Formula & Symmetry & System & Theory & Remark & Result & measured \\
\hline
CuPd5Mn2 & I4/mmm & Ni_Cu center, on 1 of 4 sublattice sites & r2SCAN & - & energy of substitution 0.41 eV & - \\
K2IrBr6 (potassium hexabromoiridate(IV)) & C2/m & - & PBEsol & without LO-TO splitting & highest optical phonon frequency at Γ 231 cm^-1 & K2IrBr6 (Fm-3m): highest zone-centre phonon = 233 cm⁻¹ (295 K, infrared spectroscopy) \\
AlGa2In3As6 & Pmm2 & Ge_Ga center, on 1 of 4 sublattice sites & r²SCAN+SOC & - & theoretical energy of the lowest unoccupied state relative to the highest occupied state 0.000 eV & - \\
Ti5Ba2O9 & P4/mmm & neutral Va_O center (site 1 of 4), relative to the pure elements, supercell of 32 atoms & HSE06 & doubtful: it includes the strain energy of another functional's geometry & defect formation enthalpy ΔHf 6.93 eV & - \\
Ni2IrSb6 & P-31m & (10-10) slab, film 11.5 angstroms in thickness & PBEsol+DMFT & - & theoretical band gap 0.00 eV & - \\
GeGaSbSe & P3m1 & sheet, 1 layer & rVV10 & - & harmonic mean of the directional hole effective masses 0.120 m0 & - \\
InLi2RbCl6 & R-3 & neutral In_i center, 30-atom supercell & r2SCAN & - & M_tot per cell 1 Bohr magnetons; maximum spin magnetic moment on a single atom 0.365 Bohr magnetons & - \\
Ge2SbSe3 & P21/m & - & HSE06 & - & electronic density of states near the Fermi level (within about 0.4 eV) 0.173 states/eV per atom & - \\